DFT results

Compound; Space group; System; observed; Method; Remark; Result
K2Be2AsSb; P-6m2, #187; -; -; PBE+D3(BJ); -; computed bandgap energy 0.50 eV
TaOS; Cmmm; -; -; PW91; doubtful: it includes the strain energy of another functional's geometry; ΔH_f -1.70 eV atom⁻¹
FePd2Pt; Fmmm, #69; non-spin-polarized; -; DFT (PBE); -; computed bandgap energy 0.00 eV
Ga3Al2As4Bi; R3m, #160; -; -; DFT (PBE); -; lowest ω_opt(Γ) (< 0 if imaginary) 30.69 cm⁻¹
SnO2; P6_222, #180; -; SnO2 (tetragonal, P42/mnm): formation enthalpy -2.006 eV/atom (298 K); DFT (PBEsol); doubtful: it includes the strain energy of another functional's geometry; ΔH_f -1.27 eV atom⁻¹
ScAg2; I4/mmm, #139; -; -; PET-OMAD-S (machine-learned potential); -; lowest ω_opt(Γ) (< 0 if imaginary) 129.4 cm⁻¹
4H-SiC; P63mc; -; band gap 3.2 eV (4H, scanning tunnelling spectroscopy); DFT (PBE); -; computed bandgap energy 2.21 eV
WMo3S6Se2; Pm, #6; under uniaxial strain of -0.5% in the [010] direction; -; PBE0@PBE; -; computed E_g (direct) 2.569 eV
Sn2Si3Ge5; Imm2, #44; -; -; SevenNet-0 (machine-learned potential); -; Debye temperature derived from elastic moduli 218.6 K
HfVTi2O8; Cmm2, #35; -0.5% (100) biaxial strain; -; DFT (PBEsol); -; total magnetic moment per atom 0.08 μ_B/atom
RbMnTe2; I-4m2; +1.5% biaxial strain in the (001) plane; -; DFT (PBE); -; "density of states N(E) averaged over approximately E_F ± 0.2 eV 0.435 states/eV per atom; average band velocity magnitude at E_F 3.773 10⁵ m/s; spin polarization near the Fermi level 99.95 %; maximum local spin moment 3.674 μB"
K2ClBr; Cm, #8; -; -; LAK; doubtful: it includes the strain energy of another functional's geometry; ΔH_f -2.21 eV atom⁻¹
Ba2PrSbO6; Fm-3m, #225; -; -; r2SCAN meta-GGA; doubtful: the average over energy may be far from the value at the Fermi level itself, and can even change the other way; density of states N(E) averaged over approximately E_F ± 0.2 eV 0.529 states/eV per atom
Ta6CN5; P2/m, #10; -; -; DFT (PBEsol); -; ΔH_f -1.03 eV atom⁻¹
Ge3Si; R3m, #160; -1.5% (0001) biaxial strain; -; GFN1-xTB (tight binding); doubtful: the gap is so narrow that the bands may be crossed or inverted; computed E_g (direct) 0.602 eV
rhombohedral SbI3; -; P = 8 GPa; SbI3 (R-3) at ambient pressure: band gap 2.3 eV; HSE06@PBE; -; computed E_g (direct) 2.213 eV